G0W0@r2SCAN predicts that hexagonal Ni3Zn4 intermetallic [P63/m] has a G0W0 quasiparticle lifetime of electrons 2 eV above the Fermi level of 7.2 fs, a G0W0 electron inelastic scattering length at 2 eV of 6.7 nm, a G0W0 electron inelastic scattering length at 5 eV of 2.1 nm, a G0W0 hole lifetime at 2 eV of 1.9 fs and an inelastic scattering length of holes at 2 eV in the G0W0 approximation of 0.2 nm. r2SCAN predicts that a monoclinic magnesium indium selenide Mg3In2Se6(10-1) slab [C2/m] has an E_surf of 0.31 J/m^2. r2SCAN+U predicts that MgMnGe2O6 [R3] has a magnetic moment of 0.00 μB per atom. r2SCAN, from the optical spectrum gives A15 V3As [Pm-3n] a ħω_p (Drude) of 2.40 eV. r2SCAN, from the Fermi surface gives tetragonal strontium rhodium oxide Sr3Rh2O7 [I4/mmm] a mean intraband plasma frequency of 2.99 eV. r2SCAN, from the optical spectrum predicts that monoclinic La5Pd5Cu2 intermetallic [C2/m] has a ħω_p (Drude) of 2.84 eV. r2SCAN, for the best-conducting or the mean polarisation gives orthorhombic Fe14CoGa intermetallic [Cmmm] (wavelength: 633, thickness: 10) (remark: above a zero of ε1 at 3.07 eV that is too damped to count) a lowest plasmon energy (best-conducting or mean polarization) of 16.32 eV. r2SCAN gives tetragonal strontium orthogermanate [I4/mmm] a magnetic moment of 0.00 μB per atom. r2SCAN+U gives monoclinic CoSn(PO4)2 [P21/m] a formation energy of -2.17 eV per atom. r2SCAN predicts that tetragonal Fe2Ir intermetallic [I4/mmm] has a modulus of rigidity of 102 GPa and a Young's modulus of 266 GPa. PBE0 predicts that orthorhombic aluminum arsenite [Pnma] has a high-frequency dielectric constant of 4.43, a frequency of the lowest-lying optic mode at the zone centre of 122 cm-1 and a top of the phonon spectrum at Γ with the LO–TO correction applied of 829 cm-1. r2SCAN gives the (017) surface of Cu6Ag [Immm] an E_surf of 1.43 J/m^2. r2SCAN, from the Fermi surface predicts that hexagonal MoRu3 intermetallic [P63/mmc] has a mean intraband plasma frequency of 5.66 eV. r2SCAN+rVV10 predicts that wurtzite-stannite Cu2MgSiS4 has an atomic volume of 18.4 Å3/atom. When it is measured, the volume is 18.83 Å³/atom (293 K, diffraction). r2SCAN predicts that the (30-31) surface plane of hexagonal CaAg2Zn3 intermetallic [P6/mmm] has a WF of 3.62 eV. r2SCAN+rVV10 gives an orthorhombic Au3AsTe4(021) slab [Pmn21] (remark: perhaps lowered by a distortion) an E_surf of 0.27 J/m^2. r2SCAN predicts that tetragonal Hg2GeSiP4 [I-4] has a λ (r2SCAN, 0.05 holes/atom) of 0.344, an ω_log (r2SCAN, 0.05 holes/atom) of 15.4 meV, a superconducting critical temperature Tc at a hole doping of 0.05 per atom (anisotropic theory, r2SCAN) of 0.3 K and a r2SCAN superconducting transition temperature at a doping of 0.05 holes per atom of 0.2 K. r2SCAN+U gives monoclinic SrFe2(SeO3)4 [P2/m] a density of 4.26 g/cm³ and an energy relative to competing phases of 5 meV/atom. Boltzmann equation in r2SCAN+rVV10 predicts that KInTe2 [I4/mcm] (temperature: 300) has a direction-averaged lattice thermal conductivity κL at 300 K from dispersion-corrected r2SCAN of 1.76 W/mK, a smallest principal value of the lattice thermal conductivity tensor at 300 K from the Boltzmann transport equation with r²SCAN of 1.10 W/mK, a highest-to-lowest directional ratio of lattice thermal conductivity κl at 300 K obtained by solving the BTE with r2SCAN force constants of 2.78, a r2SCAN Boltzmann-equation mean phonon linewidth relative to frequency at 300 K of 2.40 % and a r2SCAN BTE coherent share of κ_lat at 300 K of 3.40 %. QSGW with the vertex predicts that trigonal CaSnTeO6 [P312] has a vertex-corrected QSGW band gap of 6.16 eV and an Eg^dir (QSGW + vertex) of 6.42 eV. r2SCAN gives hexagonal hafnium titanium gallium antimonide Hf3Ti7Ga3Sb3 [P-62m] a modulus of rigidity of 65 GPa and a Young's modulus of 167 GPa. r2SCAN+U predicts that a monoclinic CaLaCrTiO6(111) slab [Pc] has an E_surf of 1.43 J/m^2. r2SCAN predicts that L12 Ni3Pt has a magnetic moment of 0.71 μB per atom. Experimentally, it has a saturation moment per atom of 0.415 μB (Cu3Au type, 0 K, ordered state). r2SCAN+rVV10 gives tetragonal copper indium telluride CuIn5Te8 [P-4] an incompressibility of 31 GPa.